DFT results

HSE06 predicts that Ba3LaRu2O9 [P63/mmc] has a calculated widest gap near the Fermi level of 1.390 eV, a calculated gap between filled and empty levels of 1.390 eV and a largest spin moment on one atom of 1.607 μB. Experiment gives it an ordered moment of 1.3 μB (6-layer polytype, for Ru, 1.5 K, neutron powder diffraction).